First-principles data

Hf2Zr2SiN3 (C2/m, monoclinic) by GGA-PBE (remark: doubtful: the cells may differ in a second way, such as a distortion that only some of them made, so their differences needn't come from the stated change) → V/N 13.7 Å3/atom
PbPTe3, sulfur-for-phosphorus substitution (S_P) in a sheet, 1 of 6 replaced by GGA-PBEsol → WF 4.38 eV
NiAs-type PtSb (P63/mmc), (11-20) surface, 6.3 Å film by PET-MAD-S 1.6 (machine-learned potential) → surface energy 0.82 J m-2
fcc copper, neutral oxygen interstitial (O_i), 27-atom supercell by GGA-PBEsol → maximum displacement of a host atom from its unrelaxed position 0.159 Å
YSc2N3 (P-3m1), neutral Y-on-Sc antisite, 24-atom cell by GGA-PBEsol → density of states within about 0.4 eV of the Fermi energy 0.042 states/eV per atom
Ru2Rh (C2/c, monoclinic), (001) slab, t_film = 6.4 Å by PET-MAD-S 1.6 (machine-learned potential) → surface energy 2.69 J m-2
hexagonal tungstic oxide (P6/mmm, hexagonal) by r²SCAN → C44 64.77 GPa
SnGeSi (C2/m, monoclinic), (001) slab, 10.6 Å thick hydrogen-passivated film by HSE → calculated band gap 1.55 eV
WMoO6 (Pm, monoclinic), sheet, thickness of 2 layers by rev-vdW-DF2 → calculated band gap 0.66 eV
chalcopyrite CGSe (I-42d, tetragonal), (110) slab, t_film = 5.9 Å by HSE → IP 6.00 eV
Zr3NbMo2N6 (Cm, monoclinic) by GGA-PBEsol → V/N 11.2 Å3/atom
Zn2PI (P3m1), (11-20) surface, 4.0 Å film by HSE06@PBE → IP 6.44 eV
TiNbN2 (P3m1, trigonal), (11-20) slab, t_film = 9.6 Å by GGA-PBEsol → density of states within about 0.2 eV of the Fermi energy 0.548 states/eV per atom
CdZnSeTe (R3m, rhombohedral), (11-20) slab, t_film = 6.6 Å by GGA-PBE → surface energy 0.27 J m-2
Sc2InN3 (P-3m1), Sn substituting for In, 1 in 8 by GGA-PBEsol → substitutional energy 0.22 eV
HfTiSi4 (Amm2, orthorhombic), neutral silicon-on-hafnium antisite (Si_Hf), 30-site supercell, all Δμ = 0 relative to the elemental phases by rev-vdW-DF2 (remark: doubtful: it includes the strain energy of another functional's geometry) → E_form 4.34 eV
AlGa5As6 (P31m, trigonal) by GGA-PBE → maximum zone-centre phonon frequency ω_max of the modelled cell 334.8 cm⁻¹, alloy formation enthalpy from the P63mc parent compounds GaAs and AlAs 1.746 meV atom⁻¹
Si3Ge2Sn (P3m1, trigonal), (11-20) slab, 4.1 Å thick hydrogen-passivated film by GGA-PBE → electron affinity 3.01 eV
body-centered cubic molybdenum by MACE-MPA-0 (machine-learned potential) → arithmetic mean of the Voigt and Reuss shear moduli 109.4 GPa, Hill Young's modulus EH 293.5 GPa, C11 515.8 GPa, C12 202.8 GPa, C44 85.86 GPa, Poisson's ratio from the Hill-averaged bulk and shear moduli 0.341; vs experimental value: shear modulus 117 GPa (297 K), Young's modulus 324 GPa (bcc, 298 K), C11 460 GPa (single crystal, 293 K, ultrasonic), C12 176 GPa (bcc, single crystal, 298 K), C44 110 GPa (bcc), Poisson's ratio 0.307
chromium disilicide (I4/mmm, tetragonal), (110) slab, t_film = 6.5 Å by r²SCAN (remark: doubtful) → WF 4.26 eV; vs experimental value: CrSi2 (P6222): work function 3.78 eV
L10 PtFe, (110) slab, t_film = 5.7 Å by GGA-PBEsol → total magnetic moment per atom 1.75 μB/atom
MgCdS2 (P4/mmm, tetragonal) by HSE03 → calculated band gap 1.02 eV
NbSiC2 (P6_3mc, hexagonal) by LDA → length of lattice vector a 3.162 Å, c 10.97 Å
HgZnSSe (P3m1, trigonal), (11-20) slab, t_film = 4.0 Å by GGA-PBE → electron affinity 3.53 eV
InGaAl2P4 (Pm, monoclinic), lead-for-indium substitution (Pb_In), 1 of 4 replaced by revPBE+D3(BJ) (remark: doubtful: it includes the strain energy of another functional's geometry) → substitutional energy 1.71 eV
Ca4ZnO5 (I4/m, tetragonal), (110) slab, t_film = 15.9 Å by PET-MAD-S 1.6 (machine-learned potential) → surface energy 1.26 J m-2
CdZnO2 (P3m1, trigonal), neutral oxygen vacancy defect (Vac_O) (next to 3 Cd and 1 Zn), 36-site supercell, all Δμ = 0 relative to the elemental phases by r²SCAN → E_form 2.26 eV
BaSrBi (Imm2) by GGA-PBEsol → V/N 40.7 Å3/atom
Na3AgO (R-3m, rhombohedral), mercury-for-silver substitution (Hg_Ag), 1 of 7 replaced by GGA-PBE → calculated largest energy gap near the Fermi level 0.261 eV, calculated HOMO-LUMO gap 0.000 eV
cubic indium mononitride by PET-MAD-S 1.6 (machine-learned potential) → V/N 15.6 Å3/atom; vs experimental value: InN (P63mc): volume 15.39 Å³/atom (diffraction)
Al2SeS (R3m), neutral Se-on-S antisite (site 2 of 2), 32-atom cell by PBE+D3 → calculated HOMO-LUMO gap 1.176 eV
O3-NaRuO2, (11-20) slab, t_film = 4.7 Å by r²SCAN (remark: doubtful: it includes the strain energy of another functional's geometry) → surface energy 1.54 J m-2